Computed values

[HSE] SnGeSi₆ (P4̄2m, #111): theoretical minimum direct band gap = 0.698 eV
[CHGNet 0.3.0 (machine-learned potential)] Ti2CSb (P63/mmc): V/N = 15.3 Å3/atom
[r²SCAN] Pt₃Li₂ (P3̄m1, #164): formation energy per atom = -0.51 eV atom⁻¹
[PET-OMat-S (machine-learned potential)] NiSn4 (Fmmm): V/N = 24.6 Å3/atom
[r²SCAN+D3(BJ)-ATM] NbIr₃ (Pm3̄m, #221), +1% [110] uniaxial strain: V/N = 14.8 Å3/atom [observed: unstrained NbIr3 (Pm-3m): volume 14.75 Å³/atom (diffraction)]
[SevenNet-l3i5 (machine-learned potential)] Dy₂ScInO (P4/mmm, #123): formation energy per atom = -1.53 eV atom⁻¹
[r²SCAN] Au₂Pd₂SnSb (R3m, #160): crystallographic density Dx = 11.17 g cm⁻³, mean nearest-neighbor separation = 2.725 angstrom, a-axis length = 4.085 angstrom, c = 26.15 angstrom, average Pd-site bond length (10 nearest neighbors) = 3.070 angstrom
[HSE] CdSO4 (Cmcm), on the lattice of MgSO4: theoretical minimum direct band gap = 6.477 eV
[rVV10] InAlS₃ (C2/m, #12): V/N = 23.7 Å3/atom
[AM05] CdScAsS (R3m, #160): electron effective mass m* = 0.24 m0
[MACE-MPA-0 (machine-learned potential)] Sr₂Li₂CoO₂S₂ (I4/mmm, #139), +1.5% [001] uniaxial strain (remark: doubtful: it relaxed to a cell whose proportions differ from the given one's by over 8%): V/N = 16.3 Å3/atom
[GGA-PBEsol] Mg3AlGaO6 (R3m): V/N = 10.9 Å3/atom